First-principles data

DFT-LDA run on tetragonal Ga3CoTh (I4mm) finished: cell volume per atom = 17.2 Å3/atom
r2SCAN meta-GGA run on Pd8Ag2As (P4/mmm) finished: cell volume per atom = 15.8 Å3/atom
r2SCAN meta-GGA run on orthorhombic HgSc4Si4 (Pmmn) finished: cell volume per atom = 18.5 Å3/atom
r2SCAN meta-GGA run on monoclinic Na9N3Cl8 (C2/m) finished: cell volume per atom = 20.7 Å3/atom
r²SCAN+D4 run on monoclinic LaSBr (P21/c) finished: cell volume per atom = 29.7 Å3/atom
DFT (PBE) run on LiCa (Pm-3m) finished: cell volume per atom = 31.4 Å3/atom
r2SCAN meta-GGA run on tetragonal WCu2Te4 (I-42m) finished: cell volume per atom = 29.3 Å3/atom
r²SCAN+rVV10 run on rhombohedral Rh3Te8 (R-3) finished: cell volume per atom = 24.5 Å3/atom
DFT (PBE) run on cubic Pt4BaCs (F-43m) finished: cell volume per atom = 21.9 Å3/atom
r2SCAN meta-GGA run on orthorhombic NbZr11Cs2Te8 (Cmmm) finished: cell volume per atom = 30.6 Å3/atom
r2SCAN meta-GGA run on trigonal CaBa2H6 (P-3m1) finished: cell volume per atom = 16.2 Å3/atom
DFT (PBE) run on orthorhombic Pt2BaCs (Pmmn) finished: cell volume per atom = 34.1 Å3/atom
r²SCAN+rVV10 run on Nb2CSe2 (R-3m) finished: cell volume per atom = 17.4 Å3/atom
r²SCAN+rVV10 run on yellow-phase SnCsI3 finished: cell volume per atom = 43.4 Å3/atom; vs lab value: volume = 43.59 Å³/atom (300 K, diffraction)
r2SCAN meta-GGA run on tetragonal MgYSi (I4/mmm) finished: cell volume per atom = 21.8 Å3/atom
DFT (PBE) run on hexagonal ZnKSb (P63/mmc) finished: cell volume per atom = 32.4 Å3/atom; vs lab value: volume = 31.24 Å³/atom (diffraction)
r²SCAN+rVV10 run on monoclinic DyNa2Cl5 (P21/c) finished: cell volume per atom = 26.7 Å3/atom
r²SCAN+rVV10 run on hexagonal RhCeSb (P63/mmc) finished: cell volume per atom = 23.0 Å3/atom; vs lab value: RhCeSb (Pnma): volume = 22.53 Å³/atom (293 K, diffraction)
r²SCAN+rVV10 run on Cs2PdBr4 (P4/mmm) finished: cell volume per atom = 40.7 Å3/atom
HSE06 hybrid DFT run on rhombohedral Sc5AuCu4O10 (R-3m) finished: cell volume per atom = 13.0 Å3/atom
r²SCAN+U run on hexagonal MoNaSbO6 (P63) finished: cell volume per atom = 14.7 Å3/atom
r2SCAN meta-GGA run on Dy3Ni6Ga2 (Im-3m) finished: cell volume per atom = 15.6 Å3/atom
r²SCAN+rVV10 run on Mo2Ga3B2 (Cmmm) finished: cell volume per atom = 13.6 Å3/atom
r2SCAN meta-GGA run on MgAu9 (P2/m) finished: cell volume per atom = 17.5 Å3/atom
r2SCAN meta-GGA run on triclinic Al4Ni5Si6H (P1), NSP calculation finished: cell volume per atom = 12.8 Å3/atom
r2SCAN meta-GGA run on tetragonal NbScO4 (I41md) finished: cell volume per atom = 11.9 Å3/atom
vdW-DF3-opt2 run on hexagonal AsTeI (P63mc) finished: cell volume per atom = 31.5 Å3/atom
r2SCAN meta-GGA run on hexagonal PtYP (P-6m2) finished: cell volume per atom = 19.0 Å3/atom
r2SCAN meta-GGA run on tetragonal Ru2PrP2 (I4/mmm) finished: cell volume per atom = 17.2 Å3/atom
r2SCAN meta-GGA run on cubic NbBiBa2O6 (Fm-3m) finished: cell volume per atom = 15.9 Å3/atom
r2SCAN meta-GGA run on tetragonal Ru2LaP2 (I4/mmm) finished: cell volume per atom = 17.8 Å3/atom
r2SCAN meta-GGA run on Sr3AlP3 (Pnma) finished: cell volume per atom = 26.4 Å3/atom